Simulation summary

Formula & Space group & Case & Functional & Remark & Result & measured \\
\hline
h-TiAl2 & - & - & LDA & - & N(E) within ~0.2 eV of EF 0.426 states/eV per atom & - \\
InP(110) surface & - & 4.2 Å film & GLLB-SC & - & calculated minimum vertical band gap 3.137 eV & bulk InP (F-43m): band gap = 1.34 eV (298 K) \\
SbAsI6 & R3 & sheet, 1 layer & LDA & - & EA 3.99 eV & - \\
Hf2ZrSnO8 & Cm & - & PBE & - & shear sound speed (polycrystalline) 2.569 km/s; Debye temperature ΘD from the average sound velocity 354.9 K & - \\
Ni2Al5(110) surface & C2/m & 10.6 Å film & LDA & - & N(E) within ~0.2 eV of EF 0.445 states/eV per atom & - \\
YSi2 & P6/mmm & Hf substituting for Y, 1 in 12 & r2SCAN & - & ΔE_sub 1.52 eV & - \\
Bi4SSe5 & C2/m & - & PBE+D3(BJ) & - & formation enthalpy -0.41 eV atom⁻¹ & - \\
theta-TaN & P-6m2 & point defect O_{N}, 1 in 18 & PBEsol & - & lattice parameter a 2.923 Å; cell length c 2.874 Å; average nearest-neighbor distance at the 6-coordinate dopant site 2.240 Å; lattice volume change on a per-atom basis 0.097 % & - \\
Pb6Te2SeS3 & C2/m & - & PET-OMAD-S (machine-learned potential) & - & atomic volume 28.6 A^3/atom & - \\
2H-WSe2 & P63/mmc & Br substituting for Se, under +1% of biaxial strain in the (0001) plane, 6.25% Br & PBE+D3(BJ) & - & lattice parameter a 3.310 Å; cell length c 12.74 Å; average nearest-neighbor distance at the 3-coordinate dopant site 2.636 Å; lattice volume change on a per-atom basis 0.079 % & - \\
ordered Ge0.5Si0.5O2 & P-42_1m & point defect V_{O}⁰ (next to 2 Ge and 1 Si), 24-atom cell, from the pure elements & PBEsol & - & ΔEf 4.82 eV & - \\
HfSi2N4 & Pm & - & PBEsol & - & atomic volume 12.1 A^3/atom & - \\
ordered Sn0.5Ge0.5S0.5Se0.5 & Pm & 2D sheet, 2 layers & HSE06@PBE & doubtful & ionisation energy 5.15 eV & - \\
CsHg2 & Fd-3m & point defect Hg_{i}⁰, 24-atom cell, Hg-rich & revTPSS & doubtful: it includes the strain energy of another functional's geometry & ΔEf -0.70 eV & - \\
SnSi5 & P2/m & - & MACE-MPA-0 (machine-learned potential) & - & K0 77 GPa & - \\
ordered Ga0.2Al0.8As & R3m & point defect Ge_{As} (site 2 of 5), 1 in 15 & PBEsol & - & ΔE_sub 1.81 eV & - \\
In2GaAs3 & Cc & - & WC & doubtful: it includes the strain energy of another functional's geometry & formation enthalpy -0.23 eV atom⁻¹ & - \\
KAgBr2 & P-3m1 & - & PBE+D3 & - & direction-averaged hole mass mh (harmonic mean) 1.105 mₑ & - \\
GeBiSb3Te7 & P3m1 & point defect Sb_{i}⁰, 36-atom cell & rev-vdW-DF2 & doubtful & cell spin magnetic moment 0.008 Bohr magnetons; largest on-site spin moment 0.000 Bohr magnetons & - \\
beta-MoNi4(110) surface & - & 8.1 Å film & PBEsol & - & N(E) within ~0.2 eV of EF 1.312 states/eV per atom & - \\
InGa2AsSb2 & P3m1 & - & PBEsol & - & lattice parameter a 4.322 Å; cell length c 10.57 Å & - \\
In2AlP3(10-10) surface & P-3m1 & 13.2 Å film & PBE & - & N(E) within ~0.2 eV of EF 0.266 states/eV per atom & - \\
ordered W0.5Mo0.5S2 & P-6m2 & point defect V_{W}⁰, under +2% of biaxial strain in the (0001) plane, 24-atom cell & PBE+D3(BJ) & - & mean outward NN displacement Δr around the defect 0.025 Å; maximum host-atom displacement 0.090 Å & - \\
SrPbZrTiO6 & Pmm2 & - & PBEsol & doubtful: the cell and its end members may not have kept one structure & mixing energy relative to Pb2ZrTiO6 and Sr2ZrTiO6 in the P4mm structure 1.975 meV/atom & - \\
D022 TaGa3(100) surface & - & 5.7 Å film & PET-OMat-S (machine-learned potential) & - & specific surface energy 1.48 J/m^2 & - \\
In2Ga2P3As & R3m & - & PBE & - & lattice parameter a 4.092 Å; cell length c 40.34 Å & - \\
In & Fm-3m & (110) surface, 8.5 Å film & BLYP & doubtful & N(E) within ~0.2 eV of EF 0.536 states/eV per atom & - \\
Ti2NbC3 & Immm & - & PBEsol & - & average distance between Nb and its 6 nearest neighbours 2.189 Å & - \\
ferroelectric orthorhombic HfO2 & - & - & HSE03 & - & calculated band gap Eg 5.77 eV & HfO2 (phase not stated): band gap = 6.0 eV (gate dielectric) \\
ordered Cd0.5Hg0.5S(11-20) surface & R3m & 4.2 Å film & PBE0@PBE & - & EA 3.61 eV & - \\
NbV3O8 & C2/m & point defect Ru_{Nb}, 1 in 4 & PBEsol & - & lattice parameter a 9.200 Å; b-axis length 5.703 Å; cell length c 4.608 Å; average nearest-neighbor distance at the 6-coordinate dopant site 1.995 Å; lattice volume change on a per-atom basis -1.139 % & - \\
1T-HfSe2 & P-3m1 & sheet, 4 layers & PBE0@PBE & - & calculated minimum vertical band gap 3.019 eV & bulk HfSe2 (1T, P-3m1): smallest direct gap = 2.02 eV (reflectivity) \\